Computed values

DFT-PBEsol run on TiV2MoO6 (space group #146), +1.2% equibiaxial strain in (11-20) finished: calculated bandgap = 0.00 eV
HLE17 run on post-perovskite MgGeO3 (space group #63), under uniaxial strain of +2.25% in the [010] direction finished: calculated bandgap = 3.19 eV; vs measured: unstrained MgGeO3 (Pbca): optical gap = 5.68 eV (polycrystal, 295 K, diffuse reflectance)
SCAN0 run on Mo3S3Se2Te (space group #8), +0.75% equibiaxial strain in (001) finished: calculated bandgap = 2.00 eV
HISS+SOC run on BeCdSe2 (space group Pmn21) finished: calculated bandgap = 2.82 eV